Computed values

PBE predicts that nitrogen substituting for carbon (next to 4 Ti and 2 W) in Ti3WC2 (Ima2) (1 of 8 replaced) has a substitution energy of -1.1 eV.
r²SCAN+D3(BJ) gives Sb4Se2STe3 (P1) (remark: doubtful: it includes the strain energy of another functional's geometry) an energy of mixing from Sb4S3Te3 and Sb4Se3Te3 in the P1 structure of 1.229 meV/atom.
TPSS predicts that Hf8Al3Ge (P422) (remark: doubtful: it includes the strain energy of another functional's geometry) has a formation energy of -0.4 eV per atom.
PBE+D3(BJ) gives W3MoSeS5Te2 (Pm) a hole mass (harmonic mean over directions) of 0.898 m_e and an energy of mixing from W3MoS6Te2 and W3MoSe6Te2 in the Pm structure of 0.420 meV/atom.
MACE-MPA-0 (machine-learned potential) predicts that Sn3PbSi4C5Ge3 (Pm) has a formation energy of 0.5 eV per atom.
MACE-MPA-0 (machine-learned potential) gives NiIn4 (Ccce) (remark: doubtful: the cell is unstable against strain in DFT) a shear modulus (Hill average) of 10.89 GPa and a Young's modulus (Hill average) of 29.99 GPa.
HSE06 gives antimony substituting for tellurium in a sheet of gallium telluride (GaTe) (1 of 18 replaced) an electron affinity of 5.1 eV.
MACE-MPA-0 (machine-learned potential) gives zinc substituting for gallium in GaAl3As2SbP (Pm) (1 of 4 replaced) a substitution energy of 0.3 eV.
rev-vdW-DF2 predicts that a (11-20)-cut slab of hafnium diboride (HfB2) (thickness ≈ 8 Å, Mg substituted for the outermost Hf) has a density of states within about 0.2 eV of the Fermi level of 0.238 states/eV per atom.
PBEsol predicts that the InAuNiSn(11-20) surface (P3m1) (film 6.2 angstroms in thickness) has a mean distance to the nearest neighbour of 2.575 Å, a distance between the film's outermost nuclei of 4.112 Å and a shortest distance between two atoms of 2.540 Å.
PBEsol predicts that the In3AuSn(010) surface (Cm) (film 7.0 angstroms in thickness) has a mean distance to the nearest neighbour of 2.917 Å, a distance between the film's outermost nuclei of 5.300 Å and a shortest distance between two atoms of 2.815 Å.
EAM (force field) predicts that L12 Ag3Au (Pm-3m) has a bulk modulus of 113 GPa.
r2SCAN gives the (0001) surface of α-quartz GeO2 (P3221) (7.6 Å film) an electron affinity of 5.2 eV.
PBE predicts that the Nb2Se3(010) surface (P21/m) (film 5.2 angstroms in thickness) has a surface energy of 0.7 J/m².
AM05 gives InGa2AlO6 (R3) a computed band gap of 2.4 eV.
r2SCAN predicts that zinc substituting for copper in cuprous oxide (Cu2O) (Pn-3m) (1 of 16 replaced) has a computed widest gap near the Fermi level of 0.509 eV and a computed gap between filled and empty levels of 0.000 eV. As measured, undoped Cu2O (cuprite, Pn-3m) has a band gap of 2.17 eV (single crystal, 1.2 K, optical absorption).
r2SCAN predicts that the (010) surface of HfTiN (Cmmm) (11.2 Å film) has a density of states within about 0.2 eV of the Fermi level of 0.774 states/eV per atom.
PET-MAD-S 1.6 (machine-learned potential) gives the Ag2CuSn(010) surface (P21/m) (film 6.8 angstroms in thickness) a surface energy of 0.8 J/m².
LDA gives wurtzite ZnTe (P63mc) a computed smallest direct gap of 1.140 eV. Experiment gives ZnTe (P63mc) a band gap of 2.3 eV (nanostructure, micro-photoluminescence of single nanowires at room temperature).
PBE predicts that gold substituting for cobalt in Fe7Co (Im-3m) (1 of 4 replaced) (remark: doubtful) has a net spin moment of the cell of 74.67 μB.
r2SCAN gives the baddeleyite-type titanium dioxide(100) surface (P21/c) (film 4.7 angstroms in thickness) an electron affinity of 5.2 eV. Measurements on TiO2 (phase not stated) find an electron affinity of 4 eV.
PET-OMat-S (machine-learned potential) gives Ga2NP (P3m1) a volume of 16 Å³ per atom.
SevenNet-l3i5 (machine-learned potential) predicts that Rb2PdTe2 (Immm) has a volume of 36 Å³ per atom.
r2SCAN predicts that the B20 cobalt monogermanide(001) surface (P213) (film 9.3 angstroms in thickness) has a work function of 4.5 eV.
MS2 predicts that the ordered Ge0.75Si0.25(11-20) surface (P3m1) (H-capped slab of thickness 5.9 Å) has an electron affinity of 2.9 eV.
PBEsol gives a neutral oxygen vacancy (site 2 of 2) in trirutile magnesium tantalate (supercell of 36 atoms) a mean outward shift of the defect site's first shell of neighbours of -0.005 Å and a largest shift of a host atom of 0.049 Å.
revPBE gives the rock-salt lutetium bismuthide(001) surface (film 9.3 angstroms in thickness) a work function of 3.5 eV.
PET-MAD-S 1.6 (machine-learned potential) gives phosphorus substituting for boron in Mo5B2Si (Fmmm) (1 of 8 replaced) a substitution energy of 0.5 eV.
LDA gives a neutral native scandium interstitial in Sc2SeTe2 (P-6m2) (supercell of 35 atoms) (remark: doubtful) a density of states within about 0.4 eV of the Fermi level of 0.415 states/eV per atom.
PBE gives a (001)-oriented surface of zabuyelite (lithium carbonate) (C2/c) (film 11.5 angstroms in thickness) an electron affinity of 1.0 eV.
PBEsol gives the ordered Sn0.5Si0.5O2(100) surface (P-421m) (film 4.5 angstroms in thickness) an ionization potential of 7.8 eV.
PBEsol gives a (11-20)-oriented surface of cadmium tin arsenide (CdSnAs2) (R-3m) (film 4.0 angstroms in thickness) a surface energy of 0.4 J/m².